DFT results

Sn₂SiGeO₈ (Cmmm, orthorhombic) / DFT-LDA / electron effective mass: 0.22 m0
ZrWHf2N4 (P-3m1) / RPBE / calculated energy band gap: 0.00 eV
Mo3P (I-42m) / GGA-PBEsol / E_f: -0.42 eV per atom
HfSnSi2O8 (I-4m2) / GGA-PBEsol / unit-cell parameter a: 6.562 Å / lattice parameter c: 6.025 Å / density: 6.163 g/cm³ / mean nearest-neighbour distance: 1.721 Å / d_min(Sn–first shell): 2.107 Å / distance from Sn to its farthest first-shell neighbor: 2.269 Å
orthorhombic lanthanum scandate (Pnma, orthorhombic) / r2SCAN+rVV10 (remark: doubtful: it includes the strain energy of another functional's geometry) / total energy with respect to the P3m1 structure: -237.7 meV atom⁻¹
LiAg₃Pd₂H₄ (Amm2, orthorhombic), uniaxial [100] strain of +2% / rev-vdW-DF2 / mean density of states in a window of roughly ±0.2 eV centred on EF: 0.128 states/eV per atom
Cu2MnGaTe4 (I-4), +1.6% biaxial strain in the (001) plane / GGA-PBEsol / volume: 26.6 Å³/atom
Yb2RbTlS2Se2 (R3m), -3.6% biaxial strain in the (0001) plane, other dimensions held / r2SCAN meta-GGA / calculated energy band gap: 0.00 eV
ScInAl₂N₄ (P3m1, trigonal), -1.5% biaxial strain parallel to (11-20) / GGA-PBE / unit-cell parameter a: 3.306 Å / lattice parameter c: 10.60 Å / density: 4.402 g/cm³ / mean nearest-neighbour distance: 1.946 Å / d_min(In–first shell): 2.092 Å / distance from In to its farthest first-shell neighbor: 2.206 Å
MgCoAu (Amm2) / GGA-PBEsol / DOS(EF): 0.782 states/eV per atom / spin polarization near the Fermi level: -55.54 % / maximum local spin moment: 1.613 Bohr magnetons
HfVMnOs (F-43m, cubic) / GGA-PBE / density: 13.38 g/cm³ / mean nearest-neighbour distance: 2.674 Å / unit-cell parameter a: 6.176 Å / average Hf-site bond length (8 nearest neighbors): 2.674 Å
nickel carbonate (R-3c, rhombohedral) / r2SCAN meta-GGA / volume: 8.9 Å³/atom [experiment: volume = 8.98 Å³/atom (diffraction)]
BaSrTiSnO6 (P4mm) / SevenNet-l3i5+D3(BJ) (machine-learned potential) / E_f: -2.76 eV per atom
W₃MoO₁₂ (Amm2, orthorhombic), uniaxial [010] strain of -1.2% / PBE0@PBE / calculated minimum direct band gap: 2.608 eV
K2SnCl6 (P21/c), +0.8% biaxial strain in the (010) plane / HSE06@PBE / calculated minimum direct band gap: 4.242 eV
nichromite (nickel chromite) / r2SCAN meta-GGA / mean density of states in a window of roughly ±0.4 eV centred on EF: 0.477 states/eV per atom / spin polarization near the Fermi level: 100 % / maximum local spin moment: 2.853 Bohr magnetons [experiment: NiCr2O4 (Fddd): ordered moment = 1.83 μB (for Ni, 2 K, neutron powder diffraction)]
GdMn₆Ge₆ (P6/mmm, hexagonal) / PBE+U / net magnetic moment μ: 0.38 μB per atom
ZrNb5N6 (C2/m) / GGA-PBEsol / E_f: -1.34 eV per atom
SnMgTe₂ (P-6m2, hexagonal) / rev-vdW-DF2 (remark: doubtful: it includes the strain energy of another functional's geometry) / E_f: -0.33 eV per atom
NbMoN₂ (P-6, hexagonal), with the lattice vectors of HfMoN₂ / GGA-PBE / mean density of states in a window of roughly ±0.4 eV centred on EF: 0.563 states/eV per atom
Pb₂ZrSnO₆ (Amm2, orthorhombic) / r2SCAN meta-GGA / unit-cell parameter a: 8.205 Å / lattice parameter b: 5.858 Å / lattice parameter c: 5.937 Å / density: 8.384 g/cm³ / mean nearest-neighbour distance: 2.105 Å / d_min(O–first shell): 2.017 Å
TiSi2C2Sn (P3m1) / GGA-PBEsol / volume: 14.2 Å³/atom
HgSiNSb (P3m1, trigonal) / GGA-PBE / density: 6.794 g/cm³ / mean nearest-neighbour distance: 2.109 Å / unit-cell parameter a: 3.956 Å / lattice parameter c: 6.572 Å / average Sb-site bond length (4 nearest neighbors): 2.669 Å
NaI (Fm-3m) / GGA-PBEsol / volume: 32.9 Å³/atom [experiment: volume = 33.90 Å³/atom (diffraction)]
Ru₂CoNiAl₄ (R-3m, rhombohedral), uniaxial [0001] strain of +3.6% / GGA-PBE / average Poisson strain: -0.807 %
MnFePtNi₉ (Amm2, orthorhombic) / DFT-LDA / mean density of states in a window of roughly ±0.4 eV centred on EF: 1.222 states/eV per atom / spin polarization near the Fermi level: -27.87 % / maximum local spin moment: 2.935 Bohr magnetons
Mg₅Cd₃S₈ (P-4, tetragonal), uniaxial [100] strain of -0.5% / HSE06@PBE / calculated energy band gap: 3.47 eV
ZrO2 (Pca21), +3% uniaxial strain along [010], other dimensions held / GGA-PBE / calculated minimum direct band gap: 3.969 eV [experiment: unstrained ZrO2 (monoclinic, P21/c): smallest direct gap = 5.3 eV (electron energy loss spectroscopy)]
TiSn₃S₇Se (P3m1, trigonal), uniaxial [11-20] strain of -1.5% / r2SCAN+rVV10 / calculated minimum direct band gap: 0.324 eV
Si₇Ge₃Sn₄ (R3m, rhombohedral) / PET-OMAD-S (machine-learned potential) (remark: without LO-TO splitting) / highest optical phonon frequency at Γ: 458 cm^-1
SiGe (P-3m1), +4.5% biaxial strain in the (0001) plane / DFT-LDA (remark: without LO-TO splitting) / highest optical phonon frequency at Γ: 434 cm^-1 [experiment: Si0.5Ge0.5 (diamond-type random alloy, Fd-3m): highest zone-centre phonon = 490 cm⁻¹ (film, 300 K, Raman scattering)]
Au2In6Sn (P-3m1), P3m1 order with 17% unlike pairs / r2SCAN meta-GGA / relative energy taking the P-3m1 atomic ordering with 33% unlike-species pairs as zero: -4.202 meV atom⁻¹